Computed values

Formula & Symmetry & Case & Theory & Remark & Volume per atom [Å³ per atom] & measured \\
\hline
SrTaNb₂C₆ & Cm & -1.2% biaxial strain in the (010) plane & PBE & - & 12.6 & - \\
Li₂TaNbO₆ & C2 & - & MACE-MPA-0 (machine-learned potential) & - & 12.6 & - \\
MgZn₂O₃ & Imm2 & - & PBE & - & 12.3 & - \\
In₂Ga₂Se₃Te & P3m1 & -3% biaxial strain in the (0001) plane & PET-OMat-S+D3(BJ) (machine-learned potential) & - & 27.0 & - \\
W6RuPt & P4/mmm & - & PBEsol & - & 15.3 & - \\
InGaSe₂ & I222 & +3.6% biaxial strain in the (001) plane & PET-OMAD-S (machine-learned potential) & - & 25.5 & - \\
NiPS3 & C2/m & +2.4% uniaxial strain along [010] & PBE+D3(BJ) & not the ground state & 17.9 & - \\
β-Sn₃N₄ & - & - & PBEsol & - & 16.6 & - \\
CdHg₂Te₃ & P3m1 & - & Stillinger-Weber (force field) & - & 33.8 & - \\
wurtzite AlSb & P63mc & +2.4% biaxial strain in the (0001) plane & PBE & - & 31.2 & unstrained AlSb (F-43m): volume = 28.86 Å³/atom (diffraction) \\
SnPtSe₄ & P2/m & - & PBE+D3(BJ) & - & 22.5 & - \\
gray tin (Sn) & - & +0.5% biaxial strain in the (111) plane & GFN1-xTB (tight binding) & - & 34.6 & unstrained Sn (Fd-3m): volume = 34.19 Å³/atom (diffraction) \\
In8P3As5 & Pm & Pm order with 46% unlike pairs & r2SCAN & - & 27.4 & - \\
CoZnO2 & P3m1 & -2% biaxial strain in the (0001) plane & rigid-ion Morse (force field) & not the ground state & 11.6 & - \\
Zn₇Se₂Te₅ & R3m & -0.8% biaxial strain in the (0001) plane & Stillinger-Weber (force field) & - & 26.5 & - \\
MgZnSSe & Pmm2 & - & PBE & - & 23.3 & - \\
HfTiO₄ & C2/m & +2.4% biaxial strain in the (001) plane & MACE-MPA-0 (machine-learned potential) & - & 13.3 & - \\
HfZr₂TiO₈ & P-42m & at 7.5 GPa & PBEsol & - & 10.4 & - \\
Li₂AgBi & F-43m & - & r2SCAN & - & 19.5 & volume = 19.10 Å³/atom (diffraction) \\
HfRh₃ & Pm-3m & - & AM05 & - & 14.6 & volume = 14.96 Å³/atom (diffraction) \\
SnAl₂ & Pnnm & - & PBE & - & 23.9 & - \\
TaNb₃S₈ & P2/m & - & LDA & - & 18.3 & - \\
Ge₃Si & P-4m2 & - & TPSS & - & 22.7 & - \\
CrBi₂SnO₆ & R3 & - & PBEsol & - & 13.1 & - \\
InAlO₃ & P6₃/mmc & -1% uniaxial strain along [0001] & PET-OMat-S (machine-learned potential) & - & 11.2 & - \\
Pb₂SnTiO₆ & P4/mmm & - & PBE & - & 13.3 & - \\
ZrTi3O8 & Cm & - & PBEsol & - & 12.1 & - \\
IrPtGeSi & P2₁/m & - & MACE-MPA-0 (machine-learned potential) & - & 15.6 & - \\
In₆Ga₂Te₇S & Amm2 & - & PBE & - & 31.7 & - \\
TaWCr2P4 & Amm2 & - & r2SCAN & - & 13.7 & - \\
Cu₂Cd₃P₁₀ & R3m & -0.5% uniaxial strain along [1-100] & PBE & - & 19.9 & - \\
Sn₃GeO₈ & Immm & +1.5% biaxial strain in the (100) plane & SevenNet-l3i5+D3(BJ) (machine-learned potential) & - & 11.9 & - \\